Computed values

Al3AsSe3 (space group Cm, No. 8) by HSE06+D3 (remark: without LO-TO splitting) -> ω_max(Γ) 450 cm-1
Cu3VSe4 (space group P-43m) by r2SCAN+rVV10 (remark: without LO-TO splitting) -> ω_max(Γ) 351 cm-1; vs experimental value: Cu3VSe4 (P-43m): highest zone-centre phonon 345.8 cm⁻¹ (nanostructure, Raman at 633 nm)
RbNaMg2H6 (space group P4/mmm, No. 123) by r2SCAN (remark: without LO-TO splitting) -> ω_max(Γ) 1560 cm-1